Simulation summary

At the DFT-PBEsol level, CaAu3Ni2 (P6/mmm) (in the BaAu3Ni2 lattice) shows a density of states within about 0.2 eV of the Fermi level of 0.648 states/eV per atom, a spin polarisation near the Fermi level of -20.91 %, a shear modulus (Hill average) of 40.39 GPa, a Young's modulus (Hill average) of 106.0 GPa, an elastic constant C11 of 129.4 GPa and an elastic constant C12 of 65.77 GPa.

According to r2SCAN-L, Li3LuBi2 (P-3m1) has a density of states within about 0.2 eV of the Fermi level of 0.068 states/eV per atom.

According to DFT (LDA), GeH4 (Cmcm) has a density of states within about 0.2 eV of the Fermi level of 0.126 states/eV per atom and an energy relative to the P212121 structure of 133.9 meV/atom.

At the DFT-PBEsol level, Nb4Al (Fmmm) shows a density of states within about 0.2 eV of the Fermi level of 0.971 states/eV per atom.

At the DFT (LDA) level, CoTa (Pm-3m) (remark: not the ground state) shows a density of states within about 0.2 eV of the Fermi level of 1.560 states/eV per atom, a mean Fermi velocity of 3.456 10⁵ m/s and a largest spin moment on one atom of 0.000 μB.

At the r2SCAN+rVV10 level, Mg2Au5P2 (P4/mmm) shows a density of states within about 0.2 eV of the Fermi level of 0.244 states/eV per atom.

According to LDA (VWN), Cu3Ga (Fm-3m) has a density of states within about 0.2 eV of the Fermi level of 0.268 states/eV per atom and a mean Fermi velocity of 11.75 10⁵ m/s.

At the optB88-vdW level, Nb2CSe2 (R-3m) (remark: doubtful: the average over energy may be far from the value at the Fermi level itself, and can even change the other way) shows a density of states within about 0.2 eV of the Fermi level of 0.232 states/eV per atom.

At the DFT-HSE06 level, TiOBr (Pmmn) shows a density of states within about 0.2 eV of the Fermi level of 0.289 states/eV per atom.

According to DFT-r2SCAN, Cu3InSn3Bi (Pmm2) (at 4.5 GPa) (remark: doubtful: the k-mesh, or the interpolation on it, may be too coarse) has a density of states within about 0.2 eV of the Fermi level of 0.324 states/eV per atom.

According to vdW-DF-C09, MnNi3S4 (P-43m) has a density of states within about 0.2 eV of the Fermi level of 0.627 states/eV per atom, a shear modulus (Hill average) of 27.85 GPa, a Young's modulus (Hill average) of 74.25 GPa, an elastic constant C11 of 139.6 GPa, an elastic constant C12 of 41.18 GPa and an elastic constant C44 of 18.67 GPa.

According to OFR2, TiFeIr6 (P-6m2) (remark: not the ground state) has a density of states within about 0.2 eV of the Fermi level of 0.743 states/eV per atom, a spin polarisation near the Fermi level of 34.94 % and a largest spin moment on one atom of 2.549 μB.

According to WC, RbMnSb (P4/nmm) (remark: not the ground state) has a density of states within about 0.2 eV of the Fermi level of 0.700 states/eV per atom, a spin polarisation near the Fermi level of -15.90 %, a largest spin moment on one atom of 3.639 μB, a magnetocrystalline anisotropy (positive for an easy axis) of 0.114 meV/atom, a magnetocrystalline anisotropy per volume (positive for an easy axis) of 0.601 MJ/m³ and an orbital moment of the most magnetic element of 0.056 μB. As measured, it has an ordered moment of 4.22 μB (powder, for Mn, 9.9 K, neutron diffraction).

According to DFT-PBEsol, PtCu3 (Pm-3m) (-3% [110] uniaxial strain) has a density of states within about 0.2 eV of the Fermi level of 0.464 states/eV per atom, an energy relative to the unstrained cell of 6.978 meV/atom and a uniaxial stress, positive in tension of -6.435 GPa.

At the DFT-HSE06 level, MgIr2Al2 (Pmmn) shows a density of states within about 0.2 eV of the Fermi level of 0.237 states/eV per atom.

At the DFT-PBEsol level, PuRh3 (Pm-3m) (+1.2% isotropic strain within the (111) plane) shows a density of states within about 0.2 eV of the Fermi level of 4.297 states/eV per atom, a mean Fermi velocity of 0.979 10⁵ m/s, an energy relative to the unstrained cell of 4.202 meV/atom and a mean in-plane stress, positive in tension of 3.514 GPa.